Calculated properties

CaIn8 in I4/mmm | r²SCAN | volume 26.4 Å³ per atom
K2TaSbO6 in No. 74 | r²SCAN | volume 14.6 Å³ per atom
Zr(CN2)2 in No. 12 | r2SCAN+rVV10 | volume 12.7 Å³ per atom
selenium (Se) in No. 12 | rev-vdW-DF2 | volume 24.0 Å³ per atom; vs lab value: Se (P21/c): volume 30.13 Å³/atom (diffraction)
NbP5O15 in C2 | r²SCAN | volume 14.1 Å³ per atom
RhReAs2Te2 in P21212 | r2SCAN+rVV10 | volume 20.1 Å³ per atom
Ra3Ba in No. 221 | PBE | volume 69.6 Å³ per atom
Tm2NiAs2 in P63/mmc | r²SCAN | volume 19.7 Å³ per atom; vs lab value: volume 19.85 Å³/atom (diffraction)
RhIrSn2 in P-3m1 | r²SCAN | volume 19.2 Å³ per atom
Cs2MnGeCl6 in No. 38 | r2SCAN+rVV10 | volume 27.8 Å³ per atom
scandium oxyhydroxide (ScO(OH)) in No. 186, no spin | r2SCAN+D4 | volume 10.4 Å³ per atom
K3CdAsTe in No. 26 | r²SCAN | volume 34.4 Å³ per atom